Crystal  Symmetry  Method  V/N [Å³ per atom]  experimental value
Ag2BaTe2  #62  DFT (r2SCAN)  30.4  -
SrBPO5  #152  DFT (r2SCAN)  11.6  volume 11.75 Å³/atom (diffraction)
In2Ti3ZrN2  #156  DFT (r2SCAN)  15.1  -
Ni3Fe2(SeO3)6·2H2O  #2  r2SCAN+U+rVV10  11.8  -